Simulation summary

Co6Pd [C2/m], (100) surface, 8.4 Å film / PBE / net moment 1.58 μB per atom
GeNa2S4Sr [I-42m] / r2SCAN / highest zone-centre vibration of the computed cell 385.4 cm⁻¹
CNNb2 [P3m1], Ta-for-Nb substitution (Ta_{Nb}) (site 1 of 6), 5.56% Ta / r2SCAN / lattice constant a 3.033 Å / lattice constant c 16.44 Å / mean distance from the doped site to its 6 nearest neighbours 2.208 Å / change in volume per atom -0.011 %
CoNiSiSn(110) slab [P4mm], 4.5 Å film / PBE / density of states within about 0.2 eV of the Fermi level 0.917 states/eV per atom
AlGaN2 [C222], Hg-for-Al substitution (Hg_{Al}), under -1.5% of biaxial strain in the (110) plane ({100} on the underlying cubic axes), 1 in 8 / r2SCAN / theoretical widest gap near the Fermi level 2.225 eV / theoretical gap between filled and empty levels 0.000 eV
CMo [P6_3/mmc] / PET-OMat-S (machine-learned potential) / volume 10.5 Å³ per atom
PtAgCu2 [Pmm2] / LDA (remark: doubtful: it includes the strain energy of another functional's geometry) / energy of formation 0.05 eV per atom
MoSe8W3 [Imm2] / rVV10 / lattice constant a 3.353 Å / lattice constant b 26.34 Å / lattice constant c 5.809 Å
In2AlP2Sb [Imm2], (010) surface, 8.6 Å film / r²SCAN+D4 / ionization potential 4.81 eV
CaNi2Si(10-10) slab [P6_3/mmc], 6.8 Å film / PBEsol / density of states within about 0.2 eV of the Fermi level 0.721 states/eV per atom
Al2CaPbSi(11-20) slab [P3m1], 6.5 Å film / PBE / ionization potential 3.92 eV
GeO2 [P1] / PBEsol / volume 19.5 Å³ per atom [experiment: GeO2 (P42/mnm): volume 9.26 Å³/atom (diffraction)]
filled skutterudite Fe4LaP12, As-for-P substitution (As_{P}), 1 in 24 / LDA (remark: doubtful) / density of states within about 0.4 eV of the Fermi level 0.302 states/eV per atom
Mg5O6Zn [Cm], neutral Mg monovacancy (V_{Mg}) (site 4 of 5), 36-atom cell / PBEsol / net spin moment of the cell 2 μB / largest spin moment on one atom 0.182 μB
antiperovskite InNSc3 / PBE / lattice constant a 4.470 Å [experiment: a = 4.45 Å (powder)]
HfO4Zr [Pmmn] / PBE / lattice constant a 3.608 Å / lattice constant b 3.608 Å / lattice constant c 10.49 Å / density 8.113 g/cm³ / mean distance to the nearest neighbour 2.076 Å / shortest distance between two atoms 2.075 Å
rhombohedral Bi [R-3m], (0001) surface, 3.9 Å film / PBEsol / theoretical smallest direct gap 0.473 eV [experiment: bulk Bi (R-3m): smallest direct gap 0.01 eV (semimetal, gap at L point, approximate)]
HfSiO4 [I41md] / PBEsol / highest zone-centre vibration of the computed cell 884.0 cm⁻¹
O2W [P6_3/mmc], isolated sheet, 1 layer / PBE0@PBE / electron affinity 4.31 eV
HfSb6Sr [P4/mmm] / PBEsol / volume 26.1 Å³ per atom
α-Li3Sb, neutral O in an interstitial position (O_{i}), 24-atom cell, Sb-rich / PBEsol / defect formation energy -2.55 eV
Ge5N8Si [F-43m], neutral N monovacancy (V_{N}) (next to 3 Ge and 1 Si), 28-atom cell / revPBE+D3(BJ) / theoretical widest gap near the Fermi level 0.355 eV / theoretical gap between filled and empty levels 0.000 eV
In4SSeTe2, isolated sheet / r2SCAN / ionization potential 5.91 eV
wulfenite (MoO4Pb) [I4_1/a], (001) face, 6.0 Å film / PBE (remark: doubtful: it includes the strain energy of another functional's geometry) / surface energy 0.19 J/m²
α-cristobalite O2Si(001) slab, 7.1 Å film / LDA (remark: doubtful: it includes the strain energy of another functional's geometry) / surface energy 2.16 J/m² [experiment: O2Si (amorphous): mean surface energy 0.259 J/m² (296 K, heat of solution)]
BiSbSeTe2 [Cm], As substituting for Te (site 1 of 4), 1 in 12 / r²SCAN+rVV10 / theoretical gap between filled and empty levels 0.000 eV
Li4O10Si2TiZr [P4mm] / HSE06 (remark: doubtful: it includes the strain energy of another functional's geometry) / energy of mixing from Li2TiSiO5 and Li2ZrSiO5 in the P4/nmm structure 9.962 meV/atom
cassiterite (O2Sn), neutral native O interstitial (O_{i}), 24-atom cell / HSE06@PBE / theoretical widest gap near the Fermi level 2.382 eV / theoretical gap between filled and empty levels 2.382 eV [experiment: O2Sn (P42/mnm): band gap 3.7 eV (n-type)]
Ag [Fm-3m] / PBEsol / volume 16.6 Å³ per atom [experiment: volume 17.06 Å³/atom (diffraction)]
InGa4Al2Sb7 [P1], neutral Ga vacancy (site 4 of 4), 28-atom cell / PBE / mean outward shift of the defect site's first shell of neighbours -0.321 Å / largest shift of a host atom 0.426 Å
Al2Mg, (0001) surface slab, about 7 Å thick ({111} on the underlying cubic axes), with Tl for the outermost Al / PBE / work function 3.70 eV
Pd4S [P-421c], (100) surface, 7.7 Å film / PBE+rVV10L / work function 4.90 eV